Computed values

rock-salt thulium monotelluride, 4f electrons in the valence by HSEsol → B0 41 GPa [measured: bulk modulus 46.5 GPa (298 K)]
chalcopyrite copper gallium sulfide [#122] by revPBE+D3 → B0 87 GPa [measured: bulk modulus 96 GPa (chalcopyrite)]
cubic neodymium hexaboride (NdB6) [#221] by PBE0 → B0 184 GPa [measured: bulk modulus 205 GPa (single crystal, 200 K, ultrasonic)]
galena (PbS) [Fm-3m] by LAK → B0 53 GPa [measured: bulk modulus 62.8 GPa (rocksalt (B1))]
hausmannite (manganese(II,III) oxide) by optB88-vdW → B0 130 GPa [measured: bulk modulus 137 GPa (hausmannite, powder, isothermal, pressure derivative assumed 4, static compression)]
gray arsenic by rev-vdW-DF2, Reuss's bound, as under hydrostatic pressure → B0 37 GPa [measured: bulk modulus 41.2 GPa (single crystal, single-crystal X-ray diffraction in helium at room temperature)]
rhombohedral Sb [R-3m] by r2SCAN, Reuss's bound, as under hydrostatic pressure → B0 29 GPa [measured: bulk modulus 39.7 GPa]
chalcopyrite CuInSe2 [I-42d] by LAK → B0 56 GPa [measured: bulk modulus 53.6 GPa (chalcopyrite)]